Calculated properties

| crystal | symmetry | case | functional | remark | average volume per atom [Å^3/atom] | lab value |
|---|---|---|---|---|---|---|
| Zn4TeSSe2 | P2221 | 2 + 2 superlattice | r²SCAN | - | 23.2 | - |
| CaFeRuNi3 | P6/mmm | 2 + 2 superlattice | r²SCAN | - | 14.6 | - |
| CoNiIr4Si4 | P-3m1 | 2 + 2 superlattice | PBEsol | - | 13.2 | - |
| Ir2SiGeP2 | Pm | 2 + 2 superlattice | PBEsol | - | 15.3 | - |
| TiAu5 | Cmmm, orthorhombic | - | PBEsol | - | 16.8 | - |
| Sc6Ru4FeCo | Pmmm, orthorhombic | SL with (m, n) = (1, 1) | r²SCAN | doubtful | 16.3 | - |
| ordered Mg0.5Zn0.5O | P3m1, trigonal | SL with (m, n) = (2, 2) | PET-OMat-S+D3(BJ) (machine-learned potential) | - | 12.0 | - |
| BaPdRuSi2 | I-4m2, tetragonal | - | rSCAN | - | 20.9 | - |
| FeCoNiPt | Pm, monoclinic | SL with (m, n) = (2, 2) | PET-OMat-S (machine-learned potential) | - | 12.4 | - |
| MoAsP | Pmc21 | 1 + 1 superlattice | r2SCAN+D3(BJ) | - | 15.7 | - |
| ordered Hf0.5Zr0.5Ge | Pmc21, orthorhombic | SL with (m, n) = (2, 2) | HSE06 | - | 18.4 | - |
| PtSe2 | Pa-3 | - | r²SCAN | - | 19.7 | PtSe2 (P-3m1): volume = 20.18 Å³/atom (diffraction) |
| Zr2WSiGe | Pmc21, orthorhombic | SL with (m, n) = (2, 2) | PBEsol | - | 17.0 | - |
| CsRbAgCuTe2 | P3m1, trigonal | SL with (m, n) = (1, 1) | HSE06 | - | 34.8 | - |
| TaPt2 | Cmcm, orthorhombic | - | SevenNet-l3i5 (machine-learned potential) | doubtful | 16.5 | volume = 15.90 Å³/atom (diffraction) |
| Zr4Ag | I4/mmm | - | r2SCAN+D3(BJ) | - | 21.5 | - |
| Sr3NBi | P63/mmc | - | r²SCAN | - | 29.7 | - |
| MgSiAsP | P-4, tetragonal | SL with (m, n) = (2, 2) | r2SCAN+D4 | - | 21.8 | - |
| Ta4CoNi | Cmmm, orthorhombic | SL with (m, n) = (2, 2) | r²SCAN | - | 15.4 | - |
| TiPt2Se3S3 | R3, rhombohedral | SL with (m, n) = (1, 1) | HSE06+D3 | - | 20.9 | - |
| CaMgGeSiN4 | I-4, tetragonal | SL with (m, n) = (1, 1) | PBEsol | - | 11.7 | - |
| Zr2PtCo3Si4 | P-4m2, tetragonal | - | HISS | - | 13.5 | - |
| Sr6SeTeS4 | C2, monoclinic | - | PBEsol | - | 28.8 | - |
| AgInSeS | Pm, monoclinic | SL with (m, n) = (1, 1) | PBEsol | - | 25.7 | - |
| Ba2BiSbO6 | C2/m | 1 + 1 superlattice | HSE06 | - | 15.6 | Ba2BiSbO6 (C2/m): volume = 15.54 Å³/atom (diffraction) |
| SrCuAlN | P4/nmm, tetragonal | - | PBEsol+D3(BJ)-ATM | - | 16.3 | - |
| ordered Hg0.5Cd0.5Se | I-42d, tetragonal | - | PET-OMat-S+D3(BJ) (machine-learned potential) | - | 29.1 | - |
| ordered Li0.5Na0.5TaSe3 | Amm2, orthorhombic | - | r²SCAN | - | 34.5 | - |
| ordered Ba0.5Sr0.5O | P-6m2, hexagonal | SL with (m, n) = (1, 1) | HSE06 | - | 18.6 | - |
| CoIr2PdSi4 | Pm | - | r²SCAN | - | 13.7 | - |
| CaCoSn | P4/nmm | - | PBEsol | - | 21.6 | - |
| CsZnAs | P63/mmc, hexagonal | - | SCAN+rVV10 | - | 30.1 | - |